First-principles data

SCAN+rVV10 run on Be2Ge2P3Sb [C2] finished: volume = 19 Å³/atom
r²SCAN run on barium strontium silver phosphide BaSrAg2P2 [P-3m1], -3.6% biaxial strain in the (0001) plane finished: volume = 24 Å³/atom
rVV10 run on Hf2ZrS3Se3 [P3m1] finished: volume = 24 Å³/atom
PET-MAD-S 1.6 (machine-learned potential) run on TiNbWAl intermetallic [P4mm], at 2.5 GPa finished: volume = 16 Å³/atom
PBEsol run on As1 Ge3 Nb1 Ta1 [Cm] finished: volume = 17 Å³/atom
PET-MAD-S 1.6 (machine-learned potential) run on lithium rhodium sulfide LiRhS2 [R-3m] finished: volume = 16 Å³/atom
BEEF-vdW run on As5 In6 Sb1 [Cm] finished: volume = 32 Å³/atom
HSE06 run on BaAuIn3 intermetallic [I4mm] finished: volume = 28 Å³/atom
r2SCAN+rVV10 run on ScIrCoIn [I-4m2] finished: volume = 16 Å³/atom
HSE06+D3 run on tin hydride SnH [R-3m] (remark: doubtful: it relaxed to a cell whose proportions differ from the given one's by over 8%) finished: volume = 21 Å³/atom
PBEsol run on Mg5ZnO6 [P4/mmm], +1% biaxial strain in the (001) plane finished: volume = 10 Å³/atom
non-SCC DFTB (tight binding) run on SiO2 [P6322], +1.6% uniaxial strain along [0001] finished: volume = 15 Å³/atom; vs expt.: unstrained SiO2 (P3121): volume = 12.58 Å³/atom (diffraction)
PET-MAD-S 1.6 (machine-learned potential) run on Cd2 Hg2 Mg2 S3 Te3 [C2] finished: volume = 29 Å³/atom
HSE06 run on Al2 La2 Se3 Te1 [Pm] finished: volume = 26 Å³/atom
PBEsol run on zinc-blende beryllium monosulfide, -2% biaxial strain in the (110) plane finished: volume = 14 Å³/atom
PET-OMAD-S (machine-learned potential) run on Bi1 Ga2 P1 [P-4m2] finished: volume = 25 Å³/atom
MACE-MPA-0 (machine-learned potential) run on L12 Pd3Sn finished: volume = 17 Å³/atom; vs expt.: volume = 15.71 Å³/atom (diffraction)
revTPSS run on Pb2FeNbO6 [Fm-3m] (remark: not the ground state) finished: volume = 13 Å³/atom
r²SCAN run on Al2 As1 Ga1 P2 [P3m1], +1.5% biaxial strain in the (0001) plane finished: volume = 22 Å³/atom
PBEsol+U run on PbV2O6 [C2/m] (remark: doubtful: it relaxed to a cell whose proportions differ from the given one's by over 8%) finished: volume = 15 Å³/atom
mBEEF run on TaAlCu4 intermetallic [F-43m] finished: volume = 13 Å³/atom
HSE06 run on iron aluminum germanide Fe6AlGe [P4/mmm] (remark: doubtful: it relaxed to a cell whose proportions differ from the given one's by over 8%) finished: volume = 13 Å³/atom
PET-OMAD-S (machine-learned potential) run on MgSn2HgTe4 [P2/m] finished: volume = 29 Å³/atom
rev-vdW-DF2 run on Ca3In2Ga intermetallic [Cmmm] finished: volume = 27 Å³/atom
r2SCAN+D4+SOC run on silver sesquioxide (Ag2O3) [Fdd2], +3% uniaxial strain along [001] finished: volume = 12 Å³/atom; vs expt.: unstrained Ag2O3 (Fdd2): volume = 12.36 Å³/atom (diffraction)
r2SCAN+SOC run on HfZrAu4Cu2Zn4 [C2/m] finished: volume = 16 Å³/atom
r²SCAN run on WRuCo2 intermetallic [P4/mmm] finished: volume = 12 Å³/atom
HSE06 run on CaPdNiP2 [I-4m2], +3.6% uniaxial strain along [001] finished: volume = 16 Å³/atom
PBEsol run on cobalt platinum fluoride CoPtF6 [R-3], +0.8% biaxial strain in the (10-10) plane finished: volume = 12 Å³/atom; vs expt.: unstrained CoPtF6 (R-3): volume = 12.46 Å³/atom (diffraction)
PBEsol run on ZrPt8 intermetallic [I4/mmm] finished: volume = 15 Å³/atom
PBEsol run on ZrSnTe [P4/nmm] finished: volume = 24 Å³/atom
r2SCAN+D3(BJ) run on Au1 C2 S1 Ti4 [P-6m2] finished: volume = 13 Å³/atom